Li2PdI6 (#162) | r2SCAN+rVV10 | volume 32.3 Å³ per atom
Zr4NiSn (P4/mcc) | DFT (r2SCAN) | volume 20.9 Å³ per atom
Na<sub>6</sub>TlCl<sub>8</sub> (Fm-3m, No. 225) | r2SCAN+rVV10 | volume 23.4 Å³ per atom
Ti5NbSn3 (P63/mcm) | DFT (r2SCAN) | volume 18.3 Å³ per atom
GdCo<sub>4</sub>B (P6/mmm, No. 191) | DFT (r2SCAN) | volume 12.4 Å³ per atom
Y<sub>2</sub>NbCo<sub>2</sub> (Immm, No. 71) | DFT (r2SCAN) | volume 19.5 Å³ per atom
AgPbBiCl<sub>6</sub> (P-31c, No. 163) | r2SCAN+rVV10 | volume 28.6 Å³ per atom
RbMnPuS<sub>3</sub> (Cmcm, No. 63) | r2SCAN+rVV10 | volume 26.5 Å³ per atom
Pa<sub>2</sub>PuS<sub>6</sub> (C2/m, No. 12) | r2SCAN+rVV10 | volume 27.8 Å³ per atom
BiCu(PO<sub>4</sub>)<sub>2</sub> (P2<sub>1</sub>/m, No. 11) | r2SCAN+U | volume 12.9 Å³ per atom
K2Hg3Sn2S8 (Aea2) | r2SCAN+rVV10 | volume 27.1 Å³ per atom; vs experimental value: volume = 27.20 Å³/atom (293 K, diffraction)
NiPd<sub>2</sub>AuAl<sub>4</sub> (R-3m, No. 166) | DFT (r2SCAN) | volume 14.1 Å³ per atom